First-principles data

formula  symmetry  method  remark  result  expt.
MgHg2Cd2Te5  Cm, monoclinic  an optimally tuned hybrid (PBE-based)  -  tuned share of exact exchange at short range 30.5 %; spread of the Wannier function that it's tuned on 3.83 Å²  -
NaSbTeO6  P-31c  r2SCAN  -  lattice thermal conductivity along a at 300 K by the Boltzmann equation in r2SCAN 18.02 W/(m K); lattice thermal conductivity along b at 300 K by the Boltzmann equation in r2SCAN 18.02 W/(m K); lattice thermal conductivity along c at 300 K by the Boltzmann equation in r2SCAN 1.78 W/(m K); free path beyond which half of the heat is carried at 300 K by the Boltzmann equation in r2SCAN 55.3 nm; mean lattice thermal conductivity with one isotope of each element at 300 K by the Boltzmann equation in r2SCAN 12.80 W/(m K); share of the heat-carrying phonons' scattering that is by four-phonon collisions at 300 K by the Boltzmann equation in r2SCAN 10.9 %  -
Al2GeS  I-42d, tetragonal  derived from AMSET without the carriers' screening of phonons (r2SCAN's bands fitted to HSE06's, with spin-orbit coupling), and from the phonons' Boltzmann equation (r2SCAN+rVV10)  -  peak figure of merit with holes at 900 K for the lattice scaled from 300 K 0.52  -
lithium fluorosulfonate  C2/m, monoclinic  r2SCAN+rVV10  -  density 2.41 g/cm³; energy above competing phases -31 meV/atom; cohesive energy 4.28 eV/atom  -
ytterbium(II) bromide  Pnnm, orthorhombic  r2SCAN  -  volume 32.8 Å³/atom  volume 33.46 Å³/atom (diffraction)
MgCdZn2S4  I-4, tetragonal  r2SCAN  -  calculated band gap 2.63 eV  -
cotunnite-type TiO2  Pnma  DD-RSH-CAM  -  calculated excess of the least direct gap over the band gap by DD-RSH-CAM 0.08 eV  -
Sc2NiIn8  P4/mmm, tetragonal  r2SCAN, quasi-harmonic to first order  -  mean linear thermal expansion at 300 K by r2SCAN 18.0 10⁻⁶/K; mean Grüneisen parameter at 300 K by r2SCAN 2.01; thermal pressure coefficient at 300 K by r2SCAN 3.75 MPa/K  -
Ti2WPd  Fm-3m  r2SCAN  -  bulk modulus 191 GPa  -
MgTiN2  R-3m, rhombohedral  MPB, on r2SCAN with the gap of HSE06  -  least pitch of two waveguides at 1310 nm 978 nm  -
defect chalcopyrite mercury thiogallate  I-4, tetragonal  r2SCAN  -  static dielectric constant 11.2  -
In2SbP  I-42d, tetragonal  HSE06  -  calculated least direct gap 0.75 eV  -
Fe3Al8  C2/c, monoclinic  r2SCAN+DMFT at 600 K with a fixed double counting  with mostly assumed scattering  paramagnet's electronic thermal conductivity at 600 K by DMFT 10.7 W/(m K)  -
CaPd4Si2  P42/mnm, tetragonal  Meep, on r2SCAN  -  wire-grid extinction ratio at 365 nm 18.7 dB; wire-grid transmittance at 365 nm 63 %  -
NaSb3O4Br2  Amm2  phonons at Γ and the response to a field (r2SCAN+rVV10)  -  static permittivity, as AMSET was given it 28.9; polar phonon's effective energy 37 meV  -
TaNb12Al3(111) surface  Pmmm, orthorhombic  r2SCAN  -  surface energy 2.45 J/m2  -